[DFT (PBE)] hexagonal MnRuAs (#189), (0001) biaxial strain, ε = -2%: volume = 14.5 Å^3/atom; vs observed: unstrained MnRuAs (P-62m): volume 14.76 Å³/atom (diffraction)
[r2SCAN meta-GGA] monoclinic Sb2O5 (#14), (100) biaxial strain, ε = -0.8%: volume = 11.3 Å^3/atom; vs observed: unstrained Sb2O5 (C2/c): volume 11.37 Å³/atom (diffraction)
[rev-vdW-DF2] trigonal Pt4S3Se5 (#156), P3m1 ordered phase, 38% dissimilar pairs: volume = 19.6 Å^3/atom
[DFT (PBE)] trigonal Sn5SiGe6 (#157): volume = 28.7 Å^3/atom